First-principles data

Compound & Space group & System & Method & Remark & Result & experimental value \\
\hline
CuPt-ordered Ga$_{2}$AsSb & - & neutral arsenic-on-antimony antisite, simulation box of 28 atoms & PBEsol & - & average DOS within approximately ±0.4 eV of the Fermi level 0.039 states/eV per atom & - \\
Si$_{2}$CGe & No. 156 & substitutional boron impurity at the carbon site, sublattice concentration 1/9 & PBE & - & average DOS within approximately ±0.4 eV of the Fermi level 0.178 states/eV per atom & - \\
AlGaNAs & No. 156 & substitutional germanium impurity at the aluminum site (4-fold site), Ge doping level: 25% & PBEsol & - & average DOS within approximately ±0.4 eV of the Fermi level 0.217 states/eV per atom & - \\
fcc Co & - & - & PBE & - & average DOS within approximately ±0.4 eV of the Fermi level 1.115 states/eV per atom; DOS spin polarization near E$_{F}$ -64.16 %; largest atomic spin magnetic moment 1.701 μ_B & Co (cubic close-packed (fcc), nanocrystalline, Fm-3m): ordered moment 1.8 μB (film, 21.6 nm, for Co, 300 K, SQUID magnetometry) \\
breithauptite (NiSb) & P63/mmc & Fe substituting for Ni, 25% Fe & LDA & - & average DOS within approximately ±0.4 eV of the Fermi level 0.671 states/eV per atom & - \\
C49 TiSi$_{2}$ & - & neutral silicon-on-titanium antisite, simulation box of 30 atoms & PBEsol & - & average DOS within approximately ±0.4 eV of the Fermi level 0.310 states/eV per atom & - \\
Ti$_{2}$HfCN$_{2}$ & No. 156 & - & PBE & - & average DOS within approximately ±0.4 eV of the Fermi level 0.354 states/eV per atom & - \\
MnP-type NiGe & - & (010) face, 3.5-Å-thick slab & LDA & - & average DOS within approximately ±0.4 eV of the Fermi level 0.643 states/eV per atom & - \\
Sn$_{2}$Pt$_{2}$S$_{2}$SbSe$_{5}$ & No. 8 & dopants far apart & r2SCAN+rVV10 & - & average DOS within approximately ±0.4 eV of the Fermi level 0.244 states/eV per atom & - \\
Ag$_{3}$Pt & No. 221 & - & revPBE & - & average DOS within approximately ±0.4 eV of the Fermi level 0.295 states/eV per atom; mixing enthalpy (reference states: Ag and Pt, both in space group Fm-3m) 10.74 meV per atom & - \\
NbTiS4 & P-6m2 & neutral Nb-on-Ti antisite, 24-atom cell & PBE+D3(BJ) & doubtful & average DOS within approximately ±0.4 eV of the Fermi level 0.636 states/eV per atom & - \\
Ba2TiRuO6 & P4/mmm & - & LDA (VWN) & - & average DOS within approximately ±0.4 eV of the Fermi level 0.356 states/eV per atom; largest atomic spin magnetic moment 0.000 μ_B & - \\